With PBEsol, we obtain for CoPt6Sn (P4/mmm) a density of states within about 0.4 eV of the Fermi level of 1.005 states/eV per atom and a largest spin moment on one atom of 2.203 μB. With vdW-DF2, we obtain for IrAlF6 (R-3) (remark: doubtful: it includes the strain energy of another functional's geometry) a formation energy of -2.67 eV/atom. With TASK, we obtain for CsRbLi2Mo2O8 (P3) (remark: doubtful) a hole mass (harmonic mean over directions) of 6.419 m_e. Calculations on Br substituting for S (next to 3 Pb and 2 Sn) in Pb3SnS4 (Amm2) (1 in 12) with HSE06 yield a calculated widest gap near the Fermi level of 1.235 eV and a calculated gap between filled and empty levels of 0.000 eV. With r2SCAN+D3(BJ), we obtain for Cs4RhO4 (100) (I4/m) (thickness t = 8.6 Å) (remark: not the ground state) an electron affinity of 1.05 eV. Calculations on cubic Rb3Bi (110) (thickness t = 6.3 Å) with PBEsol yield an electron affinity of 2.12 eV. With r2SCAN, we obtain for LaScAl2O6 (P4/mmm) a density of 5.474 g/cm³, a mean distance to the nearest neighbour of 1.998 Å, a mean distance from La to its 12 nearest neighbours of 2.642 Å and a mean distance from Sc to its 12 nearest neighbours of 2.590 Å. With HSE06, we obtain for the Be_Te defect (4-fold site) in Ga2Te5 (I4/m) (1 of 20 replaced) a calculated widest gap near the Fermi level of 1.467 eV and a calculated gap between filled and empty levels of 1.467 eV. Experiment gives Ga2Te5 (I4/m) a smallest direct gap of 1.36 eV (film, optical absorption corrected for scattering). Calculations on Rh2Pt (001) (I4/mmm) (thickness t = 11.5 Å) with PBEsol+DMFT yield a largest lasting moment of a d shell in the paramagnet of 0.289 μB, a largest instantaneous moment of a d shell of 1.336 μB and a mass enhancement of the quasiparticles of 1.257. With LDA, we obtain for Ge substituting for P (site 1 of 6) in InAlP2 (Cm) (1 in 18) (remark: doubtful: it includes the strain energy of another functional's geometry) a substitution energy of 1.61 eV. With LDA, we obtain for the Bi_Ca defect in tilasite (CaMgAsO4F) (1 of 4 replaced) (remark: doubtful: it includes the strain energy of another functional's geometry) a substitution energy of 6.91 eV. With LDA, we obtain for Fe13Ir3 (P4/mmm) a density of states within about 0.4 eV of the Fermi level of 0.979 states/eV per atom, a spin polarisation near the Fermi level of 3.48 % and a largest spin moment on one atom of 2.562 μB. Calculations on the (10-10) surface of RhNi2Te6 (P-31m) (11.6 Å film) with r2SCAN+rVV10 yield a surface energy of 0.86 J/m2. With optB88-vdW, we obtain for Y4Ir2Pd (10-11) (R-3m) (thickness t = 8.2 Å) a density of states within about 0.2 eV of the Fermi level of 0.835 states/eV per atom. Calculations on Ba2MnB2O6 (010) (C2/m) (thickness t = 8.0 Å) with r2SCAN+rVV10 (remark: not the ground state) yield a net magnetic moment of 0.45 μB/atom. Calculations on the N_O defect (next to 3 Ga and 1 Ni) in inverse spinel NiGa2O4 (Imma) (1 of 16 replaced) with r2SCAN+rVV10 (remark: not the ground state) yield a net spin moment of the cell of 7 μB and a largest spin moment on one atom of 1.664 μB. With SevenNet-0 (machine-learned potential), we obtain for the S_Se⁰ defect (site 1 of 3) in PtSSe (P3m1) (36-atom simulation cell, with respect to the elemental phases) (remark: doubtful: it includes the strain energy of another functional's geometry) a formation energy of -0.04 eV. Calculations on ZrRhNiIn (F-43m) with vdW-DF3-opt2 yield a density of states within about 0.4 eV of the Fermi level of 0.792 states/eV per atom. Calculations on the v_Cu⁰ defect (next to 3 Au and 9 Cu) in AuCu5 (P-62m) (supercell size: 36 atoms, chemical potential limit: Cu-rich) with N12 (remark: doubtful: it includes the strain energy of another functional's geometry) yield a formation energy of 0.98 eV. With TM, we obtain for the v_Cu⁰ defect (12-fold site) in ZrCu5 (P6/mmm) (supercell size: 36 atoms, chemical potential limit: Cu-rich) (remark: doubtful: it includes the strain energy of another functional's geometry) a formation energy of 1.40 eV. With HSE06, we obtain for a (100)-oriented film of TiNi2Al5 (thickness ≈ 8 Å, indices referred to the ordered cell) a work function of 4.54 eV. With r2SCAN+D3(BJ)-ATM, we obtain for the Mo_V defect (site 1 of 9) in V9Te8 (P1) (1 of 18 replaced) a density of states within about 0.4 eV of the Fermi level of 0.602 states/eV per atom. With PBEsol+DMFT, we obtain for the v_Ge⁰ defect in TiRuFeGe (F-43m) (supercell of 32 atoms) a largest lasting moment of a d shell in the paramagnet of 0.686 μB and a largest instantaneous moment of a d shell of 1.838 μB. Calculations on the Ru_Ir defect (site 1 of 3) in La2Ir4InGa3 (P-4m2) (doped with 12.5% ruthenium) with HSE06 yield a density of states within about 0.4 eV of the Fermi level of 0.371 states/eV per atom.